| formula | symmetry | case | measured | method | remark | result |
|---|---|---|---|---|---|---|
| CoH | Fm-3m | - | ordered moment = 1.3 μB (powder, for Co) | r²SCAN | - | C12 140.0 GPa; C44 128.2 GPa; maximum site-projected spin moment 1.553 μB; ν (Hill average) 0.262; v_L (polycrystal) 6.924 km s⁻¹; v_t (polycrystal) 3.933 km s⁻¹ |
| beta-cobalt metal | - | - | C12 = 160 GPa (298 K), C44 = 92 GPa (298 K), Poisson's ratio = 0.337 (β (fcc), 298 K); Co (P63/mmc): longitudinal speed of sound = 5.732 km/s, transverse speed of sound = 3000 m/s; Co (cubic close-packed (fcc), nanocrystalline, Fm-3m): ordered moment = 1.8 μB (film, 21.6 nm, for Co, 300 K, SQUID magnetometry) | GGA-PBEsol | - | C12 184.6 GPa; C44 157.6 GPa; maximum site-projected spin moment 1.631 μB; ν (Hill average) 0.290; v_L (polycrystal) 6.336 km s⁻¹; v_t (polycrystal) 3.444 km s⁻¹ |
| Heusler GaMnCo2 | Fm-3m, #225 | - | ordered moment = 3 μB (L21, for Mn) | r²SCAN | - | C12 151.5 GPa; C44 157.6 GPa; maximum site-projected spin moment 2.949 μB; ν (Hill average) 0.270; v_L (polycrystal) 6.045 km s⁻¹; v_t (polycrystal) 3.395 km s⁻¹ |
| Pt3Fe | Pm-3m | on the lattice of Ni3Fe | unstrained Pt3Fe (Cu3Au type, Pm-3m): ordered moment = 3.3 μB (for Fe, 0 K, saturation moment) | GGA-PBE | - | C12 696.3 GPa; C44 374.5 GPa; maximum site-projected spin moment 2.408 μB; ν (Hill average) 0.350; v_L (polycrystal) 6.973 km s⁻¹; v_t (polycrystal) 3.352 km s⁻¹ |
| elemental manganese | Im-3m, #229 | - | Mn (I-43m): ordered moment = 1.9 μB (for Mn); Mn (cubic): Poisson's ratio = 0.24 | GGA-PBE | not the ground state | C12 239.3 GPa; C44 143.8 GPa; maximum site-projected spin moment 0.846 μB; ν (Hill average) 0.397 |
| manganese monotelluride | Fm-3m, #225 | - | MnTe (NiAs type, P63/mmc): ordered moment = 5 μB (for Mn); MnTe (hexagonal, P63/mmc): longitudinal speed of sound = 3.42 km/s (82 K, in 40 kOe magnetic field), transverse speed of sound = 1.73 km/s (321 K, in 40 kOe magnetic field) | GGA-PBE | - | C12 14.16 GPa; C44 22.20 GPa; maximum site-projected spin moment 4.088 μB; ν (Hill average) 0.221; v_L (polycrystal) 3.523 km s⁻¹; v_t (polycrystal) 2.108 km s⁻¹ |
| Ni | Fm-3m | - | C12 = 147.3 GPa (cubic, single crystal, 298 K), C44 = 124.7 GPa (fcc), ordered moment = 0.62 μB (for Ni, neutron scattering), Poisson's ratio = 0.32 (fcc, polycrystal), longitudinal speed of sound = 5700 m/s (293 K), transverse speed of sound = 3 km/s (polycrystal, 295 K) | GGA-PBE | - | C12 157.0 GPa; C44 127.6 GPa; maximum site-projected spin moment 0.607 μB; ν (Hill average) 0.295; v_L (polycrystal) 5.974 km s⁻¹; v_t (polycrystal) 3.223 km s⁻¹ |
| cubic chromium(III) nitride | - | - | ordered moment = 2.4 μB (for Cr, in the orthorhombic phase below the Néel point, by neutron diffraction); CrN (Fm-3m): Poisson's ratio = 0.22 (film) | GGA-PBEsol | not the ground state | C12 85.32 GPa; C44 64.95 GPa; maximum site-projected spin moment 1.834 μB; ν (Hill average) 0.291; v_L (polycrystal) 7.088 km s⁻¹; v_t (polycrystal) 3.847 km s⁻¹ |
| bcc elemental iron | Im-3m, #229 | - | C12 = 141 GPa (α, single crystal), C44 = 114 GPa (single crystal, 300 K), ordered moment = 2.2 μB (bcc, for Fe, 0 K, neutron diffraction) | GGA-PBE | - | C12 146.2 GPa; C44 100.2 GPa; maximum site-projected spin moment 2.166 μB |
| MnZn3 | Pm-3m, #221 | fixed Ni3Mn cell | unstrained MnZn3 (α): ordered moment = 2.5 μB (for Mn, neutron diffraction) | GGA-PBEsol | - | C12 228.7 GPa; C44 165.7 GPa; maximum site-projected spin moment 1.484 μB; ν (Hill average) 0.310; v_L (polycrystal) 6.748 km s⁻¹; v_t (polycrystal) 3.538 km s⁻¹ |
| half-Heusler MnIrSb | - | - | - | GGA-PBEsol | - | C12 133.5 GPa; C44 50.84 GPa; maximum site-projected spin moment 3.203 μB; ν (Hill average) 0.370; v_L (polycrystal) 4.420 km s⁻¹; v_t (polycrystal) 2.006 km s⁻¹ |
| HgCo2Ti | Fm-3m, #225 | fixed TiCo2Sn cell | - | r²SCAN | doubtful | C12 129.4 GPa; C44 95.33 GPa; maximum site-projected spin moment 1.504 μB; ν (Hill average) 0.317; v_L (polycrystal) 4.659 km s⁻¹; v_t (polycrystal) 2.413 km s⁻¹ |
| CrTiN2 | P4/mmm | - | - | GGA-PBE | - | C12 174.9 GPa; C13 103.5 GPa; C33 587.7 GPa; C44 126.7 GPa; maximum site-projected spin moment 2.431 μB; ν (Hill average) 0.237 |
| TlMn2V | Fm-3m, #225 | - | - | r²SCAN | doubtful | C12 84.34 GPa; C44 68.17 GPa; maximum site-projected spin moment 3.828 μB; ν (Hill average) 0.360; v_L (polycrystal) 3.688 km s⁻¹; v_t (polycrystal) 1.723 km s⁻¹ |
| B2 TiZn | Pm-3m | - | - | GGA-PBEsol | - | C12 114.9 GPa; C44 109.6 GPa |
| α-manganous sulfide | - | - | C12 = 74 GPa (NaCl structure), C44 = 52 GPa (NaCl structure), ordered moment = 5 μB (α, for Mn, low temperature, neutron diffraction) | GGA-PBE | not the ground state | C12 24.60 GPa; C44 38.44 GPa; maximum site-projected spin moment 4.000 μB; ν (Hill average) 0.198; v_L (polycrystal) 4.911 km s⁻¹; v_t (polycrystal) 3.014 km s⁻¹ |